Crystal  Symmetry  Case  Functional  Remark  Result  measured
VMoN₂  P6̄m2  -  LAK  -  D(E) averaged from about 0.4 eV below to about 0.4 eV above E_F 0.474 states/eV per atom  -
B2 MnPd(110) slab  -  8.7 Å film  PBEsol  not the ground state  surface energy 1.58 J m⁻²  -
WMoSi₄  P4/mmm  neutral Mo vacancy, 24-atom cell  r2SCAN  -  D(E) averaged from about 0.4 eV below to about 0.4 eV above E_F 0.154 states/eV per atom  -
SnGeN2  Ima2  (010) surface, 11.5 Å film  PBEsol  -  surface energy 1.20 J m⁻²  -
θ-tantalum nitride  -  C substituting for N, 1 in 18  SevenNet-l3i5 (machine-learned potential)  -  substitution energy 1.65 eV  -
ZrVC2  R-3m  -  MACE-MPA-0 (machine-learned potential)  -  E_form -0.58 eV/atom  -
HfSnS₃Se  P3m1  Br substituting for S (site 2 of 3), 1 in 12  r2SCAN0  -  calculated gap between the highest occupied and lowest unoccupied levels 0.000 eV  -
palladium(111) slab  Fm3̄m  17.9 Å film  r2SCAN  doubtful: it includes the strain energy of another functional's geometry  surface energy 1.48 J m⁻²  Pd (fcc, Fm-3m): mean surface energy 2.1 J/m²
Mg₂SnZn₃S₃Se₃(101̄0) slab  P31m  12.1 Å film  r2SCAN+D3(BJ)-ATM  -  ionisation energy 5.18 eV  -
yttrium oxide(0001) slab  R3̄c  5.1 Å film  PBE  -  surface energy 1.26 J m⁻²  Y2O3 (cubic, Ia-3): mean surface energy 1.66 J/m² (surface enthalpy)
silver metagermanate(100) slab  Pmmn  6.1 Å film  PBE  -  CBM depth below vacuum 5.10 eV  -
Ge2N2O  Cmc21  -  PBE  -  cell parameter a 9.436 Å; b lattice parameter 5.844 Å; unit-cell parameter c 5.182 Å; density 4.399 g/cm^3; avg. NN distance r_NN 1.806 Å; Ge–neighbour distance averaged over the 4 closest atoms 1.832 Å  a = 9.312, b = 5.755, c = 5.105 Å (diffraction, on the paper's own axes)
CaMgC₄  Cm  -  PBE  -  shear modulus (VRH average) 16.30 GPa; Young's modulus (Voigt–Reuss–Hill average) 44.61 GPa  -
AlFeCo2  P4/mmm  Mo substituting for Fe, 25% Mo  LDA  -  D(E) averaged from about 0.4 eV below to about 0.4 eV above E_F 0.852 states/eV per atom; spin polarization near the Fermi level -20.78 %; total magnetic moment per cell 15.24 Bohr magnetons; maximum spin magnetic moment on a single atom 2.576 Bohr magnetons  -
TaNbCN  P3m1  -  PBEsol  -  E_form -0.84 eV/atom  -
beta-silicon nitride  P6₃/m  neutral H at an interstitial site, 42-atom cell, Si-rich  LDA  doubtful: it includes the strain energy of another functional's geometry  formation energy 3.35 eV  -
BaPtP  P213  neutral P vacancy, 24-atom cell, from the pure elements  LDA  -  formation energy 3.16 eV  -
Cr2In  I4/mmm  -  r2SCAN+rVV10  -  D(E) averaged from about 0.2 eV below to about 0.2 eV above E_F 0.778 states/eV per atom; Fermi-surface average of v_F 3.422 10⁵ m/s  -
WGeSi  I4mm  -  optB86b-vdW  -  D(E) averaged from about 0.2 eV below to about 0.2 eV above E_F 0.149 states/eV per atom  -
Zn₅S₂Te₃  R3m  -  PBEsol  -  cell parameter a 4.098 Å; unit-cell parameter c 50.18 Å; density 5.282 g/cm^3; avg. NN distance r_NN 2.442 Å; shortest interatomic distance 2.311 Å  -
wurtzite indium nitride(101̄0) slab  -  9.2 Å film  LDA  -  ionisation energy 5.45 eV  -
Mg6As2BiSb  C2  neutral As vacancy (site 1 of 2), 30-atom cell, from the pure elements  PBEsol  doubtful: it includes the strain energy of another functional's geometry  formation energy 2.56 eV  -
Re2Cr  P-3m1  (0001) surface, 19.7 Å film  PBE  doubtful  surface energy 2.24 J m⁻²  -
CoCu₃Al₂  R3̄m  -  PET-OMat-S (machine-learned potential)  -  volume 14.9 Å³/atom  -